First-principles data

At the DFT (PBEsol) level, ordered Mg0.75Zn0.25SiO3 (C2) shows a Hill shear modulus of 55.86 GPa, a Hill-averaged Young's modulus of 141.7 GPa, a max. Γ phonon freq. (computed cell) of 1038 cm^-1, a ν (Hill average) of 0.269, a polycrystalline longitudinal sound velocity of 7.250 km s⁻¹ and a shear sound speed (polycrystalline) of 4.078 km s⁻¹. According to HSE03, a (11-20) film of BeSiP2 (about 11 Å thick (on the ordered crystal's own axes), with Sb for the outermost P) has a computed lowest direct bandgap of 1.189 eV. At the DFT-LDA level, ordered Ba0.25Sr0.75F2 (Pm-3m) shows a direction-averaged hole mass mh (harmonic mean) of 2.589 m0, a Hill shear modulus of 36.01 GPa, a Hill-averaged Young's modulus of 94.70 GPa, a max. Γ phonon freq. (computed cell) of 373.3 cm^-1, a ν (Hill average) of 0.315 and a polycrystalline longitudinal sound velocity of 5.291 km s⁻¹. According to SevenNet-0 (machine-learned potential), Al2NP (P3m1) has a bulk modulus B0 of 90 GPa. According to DFT (PBE), the (10-10) surface of TiMoC2 (R-3m) (5.3 Å film) has an electron work function of 4.16 eV. According to LAK, ScInAl2O6 (Imm2) (remark: doubtful: it includes the strain energy of another functional's geometry) has an E_form of -3.04 eV/atom. According to BLYP, a Sb-for-Ge substitution (Sb_Ge) (site 1 of 5) in ordered Sn0.5Ge0.5 (Cm) (substituted fraction x = 1/15) has an average DOS within approximately ±0.4 eV of the Fermi level of 0.197 states/eV per atom. At the DFT-LDA level, the (001) surface of AlAs (Pa-3) (10.4 Å film) shows a computed band gap of 1.28 eV. As measured, bulk AlAs (F-43m) has a band gap of 2.23 eV (4 K). At the HSE06@PBE level, the (100) surface of LaSH (P4/nmm) (slab thickness = 4.1 Å) shows a VBM depth below vacuum of 5.87 eV. At the DFT-LDA level, ordered ZnSe0.8Te0.2 (R3m) shows a bulk modulus B0 of 67 GPa. At the r2SCAN meta-GGA level, a two-dimensional crystal of MgMnZn2Cl8 shows a net spin moment of 0.42 μB per atom. According to DFT (PBEsol), a neutral missing N atom (V_N) (next to 4 Sc and 2 Y) in YSc3AlN5 (Cm) (pure-element reservoirs, 50-atom supercell) has an energy of formation of 3.52 eV. At the HSE06 hybrid DFT level, the (001) surface of stishovite (SiO2) (P42/mnm) (6.7 Å film) shows a computed lowest direct bandgap of 4.361 eV. Measurements on bulk SiO2 (P42/mnm) find an optical gap of 8.75 eV (single crystal, 290 K, optical absorption threshold). According to rVV10, a two-dimensional crystal of ordered Ge0.5Si0.5CrSe3 (R3) (2-layer slab) has a net spin moment of 0.60 μB per atom. According to r2SCAN meta-GGA, LaBi2Pb (P4/mmm) has a density of 10.12 g/cm3, a ⟨dNN⟩ of 3.478 Å, a cell length a of 5.224 Å, a unit cell dimension c of 4.592 Å, a mean Pb–neighbor distance (12 nearest neighbors) of 3.550 Å and a mean Bi–neighbor distance (12 nearest neighbors) of 3.550 Å. At the DFT (PBE) level, Yb2SO (P4/mmm) shows a mean S–neighbor distance (6 nearest neighbors) of 2.625 Å. At the DFT (PBEsol) level, the (001) surface of B1 rubidium chloride (slab thickness = 13.1 Å) shows a computed band gap of 4.80 eV. Experimentally, bulk RbCl (NaCl type, Fm-3m) has a band gap of 8.2 eV. At the r2SCAN meta-GGA level, cadmium thioindate (I-4) shows a V/N of 26.2 Å3/atom. As measured, CdIn2S4 (Fd-3m) has a volume of 22.48 Å³/atom (diffraction). According to DFT (PBEsol), Co substituting for Si (next to 1 Ge and 3 Si) in SiGe (P-1) (1 in 16) has a cell length a of 3.937 Å, a unit-cell edge length b of 6.753 Å, a unit cell dimension c of 6.755 Å, an average bond length at the dopant site (4 nearest neighbors) of 2.214 Å and a relative variation of the volume per atom of -1.385 %. According to DFT (PBEsol), the (110) surface of ordered Zr0.25Ti0.75N (P4/mmm) (slab thickness = 4.3 Å) has an average DOS within approximately ±0.2 eV of the Fermi level of 0.464 states/eV per atom. At the HSE06@PBE level, the (11-20) surface of MgCd2Te3 (P3m1) (slab thickness = 7.0 Å) shows a computed lowest direct bandgap of 2.403 eV. According to DFT (PBEsol), a neutral Se interstitial in CuSe2 (Pnnm) (24-atom cell) has a displacement d_max of the most displaced host atom of 0.711 Å. At the DFT (PBE) level, the (11-20) surface of A7 elemental antimony (slab thickness = 8.8 Å) shows a ⟨dNN⟩ of 2.892 Å, a film thickness (nucleus to nucleus) of 6.347 Å and a shortest interatomic distance of 2.871 Å. At the DFT (PBE) level, the (100) surface of Pd2GeSi (P21) (4.9 Å film) (remark: doubtful: it includes the strain energy of another functional's geometry) shows a surface energy per unit area of 0.61 J m⁻².